{"compound": "Ni6GeSi", "space_group": "P4/mmm", "system": "(001) plane strained biaxially by -3%, remaining dimensions unchanged", "method": "optB88-vdW", "remark": "doubtful", "DOS within ~0.2 eV of E_F [states/eV per atom]": 0.445}
{"compound": "Li8Cu3Cr2O10", "space_group": "P1", "method": "PBE+U", "maximum local spin moment [μ_B]": 2.910}
{"compound": "InGaAl2O6", "space_group": "Cm", "system": "(010) in-plane biaxial strain of +4.5%", "method": "PBEsol", "mean atomic volume [Å³ per atom]": 11.6}
{"compound": "Hg7ZnSe3Te5", "space_group": "R3m", "system": "(0001) in-plane biaxial strain of +1.5%", "method": "PBEsol", "relative change in the (0001) interplanar spacing [%]": -1.199}
{"compound": "YScIn2N4", "space_group": "Fmmm", "method": "LDA", "reciprocal of the direction-averaged inverse hole effective mass [m_e]": 0.475}
{"compound": "Cd2SSe", "space_group": "P4/mmm", "method": "LDA", "mass per unit volume [g/cm3]": 6.797, "mean nearest-neighbor separation [Å]": 2.736, "unit cell dimension a [Å]": 3.869, "unit-cell parameter c [Å]": 5.482, "average distance from the Cd site to its 6 nearest neighbors [Å]": 2.737}
{"compound": "cubic perovskite SrZrO3", "method": "PBEsol", "remark": "doubtful; without LO-TO splitting", "ω_max(Γ) [1/cm]": 567}
{"compound": "W2Mo2SeS7", "space_group": "Cm", "method": "PET-OMat-S+D3(BJ) (machine-learned potential)", "arithmetic mean of the Voigt and Reuss shear moduli [GPa]": 37.47, "E_Hill [GPa]": 92.84, "Poisson's ratio (Voigt–Reuss–Hill average)": 0.239}
{"compound": "LuGaO3", "space_group": "R3c", "method": "MACE-MPA-0 (machine-learned potential)", "lowest zone-center optical phonon frequency (negative if imaginary) [1/cm]": 122.0}
{"compound": "Ga2AlPAs2", "space_group": "P3m1", "method": "r2SCAN+D3(BJ)-ATM", "K_0 [GPa]": 80}
{"compound": "YHf2Zr", "space_group": "P-6m2", "system": "pressure: 0.5 GPa", "method": "LAK", "calculated energy gap [eV]": 0.00}
{"compound": "In5P2As3", "space_group": "C2", "method": "PBEsol", "mean atomic volume [Å³ per atom]": 27.0}
{"compound": "AgZn", "space_group": "P4/mmm", "system": "relaxed from Cmmm", "method": "revPBE+D3(BJ)", "DOS within ~0.2 eV of E_F [states/eV per atom]": 0.235, "energy per atom referenced to the P4/mmm structure [meV/atom]": -6.57}
{"compound": "HfN", "space_group": "P63/mmc", "system": "under uniaxial strain of +1.2% in the [0001] direction", "method": "PBE", "DOS within ~0.2 eV of E_F [states/eV per atom]": 0.272, "strain energy [meV/atom]": 2.734, "uniaxial stress (tension positive) [GPa]": 6.082}
{"compound": "FeZnSSe", "space_group": "Cm", "method": "PBE", "magnetic moment [Bohr magnetons per atom]": 0.00}
{"compound": "RbVMnO6", "space_group": "Imma", "method": "SevenNet-0 (machine-learned potential)", "remark": "without LO-TO splitting", "ω_max(Γ) [1/cm]": 704}
{"compound": "rutile SnO2", "system": "(001) in-plane biaxial strain of +1%", "method": "PBE", "lowest zone-center optical phonon frequency (negative if imaginary) [1/cm]": 116.1}
{"compound": "Gd2CrSbO7", "space_group": "Imma", "method": "PBE+U", "formation energy [eV atom⁻¹]": -3.00}
{"compound": "MoSSe", "space_group": "P63mc", "method": "MACE-MPA-0+D3(BJ) (machine-learned potential)", "C44 [GPa]": 12.43, "Poisson's ratio (Voigt–Reuss–Hill average)": 0.264}
{"compound": "SnGeO4", "space_group": "P-421m", "method": "PBE", "remark": "doubtful", "ε_s": 16.1}
{"compound": "Zn2SnGeO6", "space_group": "R3", "method": "PBE", "electron effective mass m* [m_e]": 0.19}
{"compound": "TaRu2Al", "space_group": "P4/mmm", "system": "+2.25% shear, axes [100] and [001]", "method": "LAK", "DOS within ~0.2 eV of E_F [states/eV per atom]": 0.190, "mean Fermi velocity ⟨v_F⟩ [10⁵ m/s]": 4.787, "strain energy [meV/atom]": 2.871, "shear stress component [GPa]": 2.624}
{"compound": "WMoS6", "space_group": "P4/mmm", "method": "PET-MAD-S 1.6 (machine-learned potential)", "mean atomic volume [Å³ per atom]": 25.3}
{"compound": "NaLiTa2O6", "space_group": "R3", "method": "PBEsol", "remark": "doubtful", "reciprocal of the direction-averaged inverse hole effective mass [m_e]": 2.124}
{"compound": "Ag3NiF6", "space_group": "Fm-3m", "method": "PBE+U", "maximum local spin moment [μ_B]": 1.730}
{"compound": "B2AlSb3", "space_group": "Imm2", "method": "vdW-DF", "reciprocal of the direction-averaged inverse hole effective mass [m_e]": 0.164, "arithmetic mean of the Voigt and Reuss shear moduli [GPa]": 52.05, "E_Hill [GPa]": 123.5, "Poisson's ratio (Voigt–Reuss–Hill average)": 0.186, "Vickers hardness H_V from an empirical formula [GPa]": 7.859}
{"compound": "Hf2Sn2S7Se", "space_group": "Cm", "system": "(001) in-plane biaxial strain of -1%", "method": "PBEsol", "remark": "doubtful: the gap is so narrow that the bands may be crossed or inverted", "calculated energy gap [eV]": 0.13}
{"compound": "HfTiN2", "space_group": "P-6m2", "method": "optB88-vdW", "lowest zone-center optical phonon frequency (negative if imaginary) [1/cm]": 178.6}
{"compound": "purple plague (AuAl2)", "space_group": "Fm-3m", "method": "PBE", "mean atomic volume [Å³ per atom]": 18.5, "experiment": "volume 18.00 Å³/atom (diffraction)"}
{"compound": "α-Ge3N4", "method": "LDA", "remark": "doubtful", "reciprocal of the direction-averaged inverse hole effective mass [m_e]": 1.348}
{"compound": "RuCoPtAl3", "space_group": "P4mm", "method": "r2SCAN", "magnetic moment [Bohr magnetons per atom]": 0.07}
{"compound": "Na3ScF2I4", "space_group": "I4/mmm", "method": "PET-MAD-S 1.6 (machine-learned potential)", "mean atomic volume [Å³ per atom]": 43.5}